Computed values

crystal  space group  case  experiment  theory  remark  result
Sc$_{2}$AlGaO$_{6}$  Cm  -  -  PBEsol  -  ρ 4.084 g/cm^3; mean nearest-neighbour (NN) spacing 1.859 angstrom; unit-cell edge length a 12.70 angstrom; b-axis length 3.140 angstrom; lattice parameter c 5.892 angstrom; cell angle beta (conventional cell) 102.1 degrees
B1 lanthanum monoselenide(110) slab  -  10.6 Å film  -  r2SCAN  -  N(E) within ~0.2 eV of E$_{F}$ 0.750 states/eV per atom
calcium carbide (CaC$_{2}$)  I4/mmm  -  formation enthalpy = -62.7 kJ/mol (298 K)  PBEsol  -  E$_{f}$ 0.06 eV/atom
Na3AsSe4  P-421c  -  -  PET-OMAD-S (machine-learned potential)  -  E$_{f}$ -0.67 eV/atom
HfSnO$_{4}$  I4$_{1}$/a  -  -  PBE  -  highest phonon frequency at q = 0 for the cell used in the calculation 694.5 cm⁻¹
titanium monosilicide (TiSi)  -  (010) surface slab, about 8 Å thick  -  SCAN  -  electron work function 3.60 eV
TaWGe$_{2}$Si$_{2}$  Amm2  -  -  LDA  -  N(E) within ~0.2 eV of E$_{F}$ 0.261 states/eV per atom
Hf$_{2}$NP  R$\bar{3}$m  -  -  LDA (VWN)  -  N(E) within ~0.4 eV of E$_{F}$ 0.267 states/eV per atom
Re$_{2}$C  P6$_{3}$/mmc  -  -  LAK  -  N(E) within ~0.4 eV of E$_{F}$ 0.229 states/eV per atom
Mg$_{3}$CdZn$_{2}$O$_{6}$  P3m1  N atom occupying an O lattice site (next to 3 Cd and 1 Mg), 4.17% N  -  LDA  -  net spin magnetisation per cell 1 Bohr magnetons; largest single-site spin moment (m$_{max}$) 0.424 Bohr magnetons
Hf$_{3}$ZrSe$_{8}$  P$\bar{3}$m1  Cl atom occupying a Se lattice site (site 3 of 4), 1 in 24  -  LDA  doubtful  net spin magnetisation per cell 0.403 Bohr magnetons; largest single-site spin moment (m$_{max}$) 0.066 Bohr magnetons
CaF2-type cobalt disilicide(111) slab  -  12.3 Å film  -  PBE  doubtful: it includes the strain energy of another functional's geometry  surface energy γ 1.50 J/m²
Nb2CN  P-3m1  -  -  PBE  -  N(E) within ~0.4 eV of E$_{F}$ 0.384 states/eV per atom
VPtNi  C2/c  -  -  AM05  -  calculated band gap 0.00 eV
Zn$_{3}$CdGe$_{2}$Si$_{2}$O$_{12}$  P1  -  -  r2SCAN  -  average nearest-neighbor distance around Cd (CN = 4) 2.223 angstrom
Nb$_{6}$AlSn  Pm$\bar{3}$  -  -  WC  -  N(E) within ~0.4 eV of E$_{F}$ 1.215 states/eV per atom
HfTiGe2O8  Immm  -  -  PBE  -  average nearest-neighbor distance around Hf (CN = 6) 2.063 angstrom
HfSnS$_{2}$Se$_{2}$  Pm  two-dimensional structure, 2 layers  -  HSE06  doubtful  ionization energy 6.29 eV
Ru$_{3}$RhAl$_{4}$  Im$\bar{3}$m  -  -  PBEsol  -  compression modulus 218 GPa
In2Al2GaAs4Sb  Cm  -  -  PBEsol  -  average volume per atom 26.1 Å³/atom
Cs$_{3}$BrI$_{2}$(100) slab  Cmmm  9.4 Å film  -  PBE+D3(BJ)  -  ionization energy 4.50 eV
TaWN2  Pmm2  neutral Ta vacancy, 32-atom cell  -  PBEsol  -  N(E) within ~0.4 eV of E$_{F}$ 0.265 states/eV per atom
SnCu  -  (10$\bar{1}$0) surface slab, about 11 Å thick, with Ti for the outermost Sn  -  PBEsol  doubtful  N(E) within ~0.2 eV of E$_{F}$ 0.432 states/eV per atom
BeZnO$_{2}$  I$\bar{4}$2d  neutral O-site vacancy, 32-atom cell  -  PBE  -  calculated largest spacing between adjacent energy levels near the Fermi level 1.831 eV; calculated ε(lowest unoccupied) − ε(highest occupied) 1.831 eV
WMo$_{2}$(001) slab  Cmcm  6.7 Å film  -  PBEsol  -  electron work function 4.85 eV
Pt9Ga2Sn  P-3m1  -  -  r2SCAN  -  N(E) within ~0.4 eV of E$_{F}$ 0.461 states/eV per atom
Nb  Im-3m  (311) surface, 4.5 Å film  -  PBEsol  -  N(E) within ~0.2 eV of E$_{F}$ 1.321 states/eV per atom
SrCaTiSnO$_{6}$  Pmmm  -  -  rigid-ion Morse (force field)  doubtful: the cell and its end members may not have kept one structure  enthalpy of mixing ΔH$_{mix}$ from the P4/mmm end members Sr$_{2}$TiSnO$_{6}$ and Ca$_{2}$TiSnO$_{6}$ 2.238 meV per atom
2H-WSSe  -  two-dimensional structure, 2 layers  WSSe (P3m1): optical gap = 1.84 eV (film, 1 layer, photoluminescence band centre)  AM05  -  calculated band gap 1.02 eV
BiSbSe2Te  P2/m  P substituting for Se (next to 1 Bi and 2 Sb), 12.5% P  -  PBE+D3(BJ)  -  unit-cell edge length a 7.157 angstrom; b-axis length 4.102 angstrom; lattice parameter c 9.886 angstrom; mean dopant-site bond length (CN = 3) 2.703 angstrom; relative variation of the volume per atom -2.805 %
chalcopyrite silver indium selenide  -  neutral In antisite on the Ag site, 32-atom cell  -  PBEsol  -  calculated ε(lowest unoccupied) − ε(highest occupied) 0.000 eV
gallium(II) sulfide (GaS)  P$\bar{6}$m2  -  -  revPBE  -  average electron effective mass 0.54 m0